Computed values

monoclinic CdGeZn2O4 (P2/m, no. 10) by AM05 => average electron effective mass 0.49 mₑ
rhombohedral Pt3O8 (R-3, no. 148) by LDA => volume 10.2 Å³/atom
CsAs4N3O6 (P6/mmm) by HSE06 => theoretical band gap Eg 3.88 eV
orthorhombic Ni3Sr2O5 (Cmmm, no. 65) by PET-OMat-S (machine-learned potential) => lowest ω_opt(Γ) (< 0 if imaginary) 59.71 cm^-1
ZnCoAl4O8 (F-43m) by HSE06 => theoretical band gap Eg 4.90 eV
tetragonal ZnSn2PbSe4 (P4mm, no. 99) by LDA => DOS near EF (about ±0.2 eV) 0.097 states/eV per atom
cubic GaHf4O8 (F-43m, no. 216), -1% (001) biaxial strain by HSE06 => theoretical band gap Eg 0.00 eV
MgPt2Si2 (Cmcm) by HSE06 => theoretical band gap Eg 0.00 eV
Y2ZnIn (P4/mmm) by BEEF-vdW => volume 24.9 Å³/atom
hexagonal Al3Co6Y2B (P-6m2, no. 187), uniaxial [0001] strain of -2% by HSE06 (remark: doubtful) => net magnetic moment μ 0.70 Bohr magnetons per atom
orthorhombic Ni7FeB4 (Cmm2, no. 35), shear strain of +1.5% between the [001] and [010] directions by PET-OMat-S (machine-learned potential) => energy difference ΔE with respect to the unstrained lattice 0.577 meV atom⁻¹, σ_shear 1.379 GPa
ScN (P42/mnm) by HSE06 => average electron effective mass 0.50 mₑ
RhNi7 (Fm-3m) by r2SCAN => elastic stiffness c44 146.2 GPa, maximum site-projected spin moment 0.876 μ_B, element-resolved orbital moment for the most magnetic element 0.055 μ_B, polycrystalline Poisson's ratio ν (Hill average) 0.291, speed of sound (longitudinal, polycrystalline) 6.166 km s⁻¹, aggregate shear-wave velocity VS 3.346 km s⁻¹
trigonal InB2NAs2 (P3m1, no. 156) by PET-OMat-S (machine-learned potential) => E_form 0.20 eV atom⁻¹
monoclinic NiCoIr6 (C2/m, no. 12), 120° spin spiral by PBEsol => average nearest-neighbour interatomic distance 2.642 Å
rhombohedral AlBiCl6 (R-3, no. 148) by HSE06+BSE => binding energy Eb of the lowest-energy direct exciton 0.705 eV, energy of the lowest optically active exciton 3.740 eV, strong-absorption edge at α = 10 × 10⁴ cm⁻¹ 3.608 eV, R(589 nm) 15.11 %, refractive index at a wavelength of 589 nm 2.272
orthorhombic ordered MnGaAl0.5In0.5 (Amm2, no. 38) by r2SCAN => DOS near EF (about ±0.4 eV) 0.496 states/eV per atom, spin polarization near EF -22.63 %, maximum site-projected spin moment 2.744 μ_B
monoclinic ordered Mo0.75W0.25O3 (Cm, no. 8), +2% (001) biaxial strain by r2SCAN+rVV10 => theoretical smallest direct gap 2.318 eV
rhombohedral ordered GaAs0.5Sb0.5 (R3m, no. 160) by PBEsol => DOS near EF (about ±0.2 eV) 0.033 states/eV per atom
C12H4F4Cl2O2 (P-1) by LDA => directionally averaged hole effective mass (harmonic mean) 2.221 mₑ
rhombohedral NiGeO3 (R-3, no. 148) by HSE06 => calculated density 6.202 g cm⁻³, average nearest-neighbour interatomic distance 1.890 Å, lattice parameter a 4.921 Å, c 13.74 Å, mean distance d_avg of the 6 nearest atoms from the Ge site 1.901 Å
monoclinic Ti3Sr2O8 (C2/m, no. 12) by r2SCAN => theoretical band gap Eg 3.24 eV
NaBeAs (P63/mmc), -2% biaxial strain in the (10-10) plane by r2SCAN => energy difference ΔE with respect to the unstrained lattice 5.639 meV atom⁻¹, mean in-plane stress (negative in compression) -2.515 GPa
orthorhombic Ag3RhLa4 (Pmm2, no. 25) by HSE06 => lowest ω_opt(Γ) (< 0 if imaginary) 23.91 cm^-1
cubic CaF2 (Fm-3m, no. 225), uniaxial [111] strain of +1% by LDA => theoretical smallest direct gap 7.156 eV [observed: unstrained CaF2 (Fm-3m): smallest direct gap = 12.1 eV (far-UV reflectance)]
BiSF (P3m1) by mBJ => theoretical smallest direct gap 2.256 eV
cubic MoNi (Pm-3m, no. 221) by mBEEF => DOS near EF (about ±0.2 eV) 1.352 states/eV per atom, ⟨vF⟩ 3.501 10⁵ m/s
CsLiZnTe2 (I-4m2) by LDA => K0 31 GPa
cubic VKN2 (Fd-3m, no. 227) by r2SCAN => average electron effective mass 0.25 mₑ
tetragonal WO3 (P4/ncc, no. 130), [001] axis strained by +1.5%, remaining dimensions unchanged by HSE06 => theoretical band gap Eg 2.16 eV [observed: WO3 (P21/c): band gap = 2.8 eV (n-type)]
tetragonal ordered Hf0.5Ti0.5Sn2Al3 (I-42m, no. 121) by r2SCAN => DOS near EF (about ±0.4 eV) 0.359 states/eV per atom
monoclinic SnZnAg2S4 (P2, no. 3) by PBEsol => DOS near EF (about ±0.4 eV) 0.298 states/eV per atom, energy difference ΔE with respect to the P-42c ordered configuration 102.5 meV atom⁻¹